With DFT-PBE, we obtain for the Li$_{2}$NbBiO$_{6}$(11$\bar{2}$0) surface (#148) (10.4 Å film) an IP of 7.01 eV.

Calculations on a neutral vacancy on the sulfur sublattice (site 2 of 4) in a sheet of W$_{2}$MoS$_{4}$Se$_{2}$ (27-atom cell) with DFT-PBE (remark: doubtful) yield an IP of 5.77 eV.

With DFT-r2SCAN, we obtain for the copper silver sulfide(010) surface (#62) (5.9 Å film) an IP of 5.40 eV.

Calculations on the rutile germanium(IV) oxide(100) surface (#136) (17.7 Å film) with PBE+D3(BJ) yield an IP of 8.26 eV.

Calculations on a two-dimensional (2D) nanosheet of 2H-stannic sulfide (#164) (1 layer) with r2SCAN+D3(BJ) yield an IP of 7.07 eV. In the lab, SnS2 (P-3m1) shows an ionisation energy of 6.44 eV (single crystal, 300 K, slight surface contamination, possible band bending, XPS).

Calculations on a two-dimensional (2D) nanosheet of SnBiSbTe$_{4}$ (#160) (2 layers) with DFT-r2SCAN (remark: doubtful) yield an IP of 4.81 eV.

With DFT-HSE06, we obtain for the beta-trisilicon tetranitride(0001) surface (#176) (7.3 Å film) an IP of 6.64 eV.

With DFT-r2SCAN, we obtain for a two-dimensional (2D) nanosheet of Hf$_{2}$ZrS$_{6}$ (#12) (1 layer) an IP of 6.68 eV.

With DFT-r2SCAN, we obtain for the zinc-blende copper monoiodide(110) surface (6.3 Å film) an IP of 5.04 eV. In experiments on CuI (F-43m), the ionisation energy is 6 eV (photoemission threshold).

Calculations on the GeSi$_{2}$N$_{4}$(010) surface (#11) (4.4 Å film) with DFT (LDA) yield an IP of 6.11 eV.

With PBE+D3(BJ), we obtain for a two-dimensional (2D) nanosheet of rhombohedral diantimony triselenide (#166) (3 layers) an IP of 5.07 eV. Experimentally, Sb2Se3 (orthorhombic, Pbnm setting, Pnma) has an ionisation energy of 5.13 eV ((100) face, XPS valence band edge and secondary electron cut-off).

With DFT (LDA), we obtain for a two-dimensional (2D) nanosheet of Pt$_{4}$S$_{4}$TeSe$_{3}$ (remark: doubtful) an IP of 6.44 eV.

Calculations on the (10-10) surface of CsCdBr3 (P63/mmc) (6.8 Å film) with DFT-PBE yield an IP of 5.81 eV.

With DFT-PBEsol, we obtain for the SnMgO$_{2}$(010) surface (#11) (3.5 Å film) an IP of 4.78 eV.

Calculations on the ScAlN$_{2}$(10$\bar{1}$0) surface (#166) (5.3 Å film) with DFT-HSE06 yield an IP of 5.06 eV.

Calculations on the (100) surface of ZrO2 (Pca21) (5.3 Å film) with DFT-PBE yield an IP of 7.27 eV.

Calculations on the diniobium pentoxide(010) surface (#59) (19.3 Å film) with HSE06@PBE yield an IP of 6.96 eV. In the lab, Nb2O5 (phase not stated) shows an ionisation energy of 7.79 eV.

With DFT-PBE, we obtain for the (010) surface of Ta2AsP (Imm2) (3.4 Å film) an IP of 4.81 eV.

Calculations on the (100) surface of Rb2S3 (Cmc21) (14.7 Å film) with HSE06@PBE yield an IP of 5.19 eV.

Calculations on a two-dimensional (2D) nanosheet of In$_{2}$TeSe (#160) (3 layers) with HSE06@PBE (remark: doubtful) yield an IP of 5.16 eV.

With rev-vdW-DF2, we obtain for a sheet of CdI2-type MgI2 (P-3m1) (1 layer) an IP of 6.51 eV.

Calculations on the (11-20) surface of MgZn4SSe4 (R3m) (8.0 Å film) with DFT-PBEsol yield an IP of 5.85 eV.

Calculations on the (100) surface of Ga2AlAs3 (I-4m2) (4.1 Å film) with DFT-PBE yield an IP of 5.38 eV.

Calculations on the CaAl$_{2}$PbSi(11$\bar{2}$0) surface (#156) (4.3 Å film) with PBE+D3(BJ) yield an IP of 4.25 eV.